DFT results

Calculations on Ba3Au2Zn2As4 (P-3m1) (+3% uniaxial strain along [1-100]) with BLYP yield a computed electronic band gap of 0.0 eV.
With PBEsol, we obtain for Al4NP3 (Amm2) a wavenumber of the lowest-lying optical phonon at the Brillouin zone centre (negative if imaginary) of 91.80 cm^-1.
Calculations on CMo2Zn (P-6m2) with mBEEF yield a density of states within about 0.2 eV of the Fermi energy of 0.394 states/eV per atom and an average Fermi velocity of 3.181 10⁵ m/s.
With GFN1-xTB (tight binding), we obtain for rhombohedral Bi2Se3 (-4.5% strain along the [0001] axis, no transverse cell relaxation) a wavenumber of the lowest-lying optical phonon at the Brillouin zone centre (negative if imaginary) of 50.28 cm^-1.
With HSEsol, we obtain for MoNi2 (Fd-3m) (remark: doubtful: a missing or small moment may come from starting with too little spin, or none) a wavenumber of the lowest-lying optical phonon at the Brillouin zone centre (negative if imaginary) of 148.6 cm^-1.
Calculations on Hf2NbRh6Zn3 (Immm) (ε_[010] = -2.25%, uniaxial) with HSE06 yield an atomic volume of 15 Å³/atom.
Calculations on ordered In0.75Ga0.125Al0.125Sb (R3m) with r2SCAN yield an atomic volume of 34 Å³/atom.
With vdW-DF2, we obtain for Cu3Si2 (R-3m) (+2.25% [0001]/[1-100] shear strain) a density of states within about 0.2 eV of the Fermi energy of 0.313 states/eV per atom, a ΔE vs. the undeformed cell of 0.858 meV per atom and a shearing stress (τ) of 0.895 GPa.
Calculations on 2H-MoTe2 (P6_3/mmc) with M08-HX yield a computed lowest direct bandgap of 3.364 eV. Experiment gives it a smallest direct gap of 1.06 eV (spectroscopic ellipsometry).
Calculations on Si3GeSn2 (P3m1) (-1.5% biaxial strain in the (0001) plane) with r2SCAN yield an atomic volume of 25 Å³/atom.
Calculations on Ni2Cu3 (P-3m1) with r2SCAN yield a density of states within about 0.2 eV of the Fermi energy of 1.079 states/eV per atom, a direction-averaged Drude plasma frequency of 3.512 eV, a basal-plane Drude plasma energy ħω_p of 2.810 eV, a free-carrier plasma energy in the c direction of 4.605 eV, an orientation-averaged ρλ product of 12.63 10⁻¹⁶ Ω m² and an ab-plane ρ × λ of 13.95 10⁻¹⁶ Ω m².
With PET-OMat-S (machine-learned potential), we obtain for SnGeSi4 (I-4m2) (-0.75% biaxial strain in the (001) plane) an atomic volume of 23 Å³/atom.
Calculations on ordered Mg0.2Zn0.8S0.8Te0.2 (R3m) with HSE06 yield a computed lowest direct bandgap of 1.254 eV.
With PBEsol, we obtain for IrLaNaSr2 (P4/mmm) a density of states within about 0.2 eV of the Fermi energy of 0.603 states/eV per atom, a Hill-averaged shear modulus G_H of 16.22 GPa, a VRH Young's modulus of 41.50 GPa, an elastic tensor component C11 of 52.81 GPa, an elastic tensor component C12 of 10.02 GPa and an elastic tensor component C13 of 17.96 GPa.
Calculations on AlIrLiZr (F-43m) (constrained to the ZrIrCuAl lattice) with mBEEF yield a density of states within about 0.2 eV of the Fermi energy of 0.925 states/eV per atom and an average Fermi velocity of 2.519 10⁵ m/s.
With PBEsol, we obtain for Ga3In2P3Se3 (Pmm2) an atomic volume of 24 Å³/atom.
Calculations on As2Au2BaLa (P-3m1) with PBEsol yield an elastic tensor component C33 of 89.04 GPa, an elastic tensor component C44 of 34.83 GPa, a direction-averaged Drude plasma frequency of 2.505 eV, a basal-plane Drude plasma energy ħω_p of 3.048 eV, a free-carrier plasma energy in the c direction of 0.489 eV and an orientation-averaged ρλ product of 29.22 10⁻¹⁶ Ω m².
Calculations on Bi2In3 (P-3m1) (constrained to the In3Sb2 lattice) with HSE03 yield a wavenumber of the lowest-lying optical phonon at the Brillouin zone centre (negative if imaginary) of 41.65 cm^-1.
With r2SCAN, we obtain for Re5Ga (Cmmm) (+3% biaxial strain in the (100) plane, other dimensions held) a density of states within about 0.2 eV of the Fermi energy of 0.955 states/eV per atom, a ΔE vs. the undeformed cell of 51.55 meV per atom and an average of the two in-plane principal stresses (tension taken as positive) of 17.23 GPa.
Calculations on LaNi4Al (Cmmm) with r2SCAN yield a volumetric mass density of 7.574 g/cm³, a ⟨d_NN⟩ of 2.529 Å, an a-axis lattice constant of 5.153 Å, a lattice parameter b of 8.467 Å, a lattice constant c of 4.026 Å and an average of the 8 shortest interatomic distances from the Al site of 2.475 Å.
With HSE06, we obtain for GeO4Zn2 (Cmmm) a computed electronic band gap of 2.9 eV. In the lab, GeO4Zn2 (R-3) shows a band gap of 4.68 eV.
Calculations on Ag3Co4Ti (I4/mmm) with r2SCAN (remark: doubtful) yield an E_form of 0.2 eV per atom.
With HSE06, we obtain for ordered Ga0.2In0.8N (I-4m2) a computed lowest direct bandgap of 0.793 eV and a direction-averaged hole mass m_h (harmonic mean) of 0.196 mₑ. Measurements on Ga0.2In0.8N (alloy, P63mc) find a band gap of 0.98 eV (film, 10 K, photoluminescence).
Calculations on HfLi2Se5Sr2 (C2/m) with PBEsol yield a volumetric mass density of 5.362 g/cm³, a ⟨d_NN⟩ of 2.650 Å, a lattice parameter b of 4.014 Å, a lattice constant c of 10.09 Å and a lattice angle β of the conventional cell of 121.2 degrees.
With PBEsol, we obtain for GaAl3P2Sb2 (R3m) an atomic volume of 25 Å³/atom.
With SevenNet-0 (machine-learned potential), we obtain for Tl2ThSnS4 (P2/m) an E_form of -1.0 eV per atom.
With HSE06, we obtain for Mg3Nd (Fm-3m) an atomic volume of 27 Å³/atom. As measured, it has a volume of 25.23 Å³/atom (diffraction).
Calculations on Pt5Tl (Cmmm) with HSE06 yield an atomic volume of 16 Å³/atom.
With r2SCAN, we obtain for Pb3PtS7Te (R3m) (remark: doubtful) a direction-averaged hole mass m_h (harmonic mean) of 1.819 mₑ.
Calculations on Pt5Zn (Cmmm) with r2SCAN yield a density of states within about 0.2 eV of the Fermi energy of 0.780 states/eV per atom.
Calculations on Hf2S (P63/mmc) with MS-B86bl yield an atomic volume of 19 Å³/atom.
With LDA, we obtain for MgSeTe2Zn2 (P3m1) (ε_[0001] = +1.2%, uniaxial) a computed lowest direct bandgap of 0.445 eV.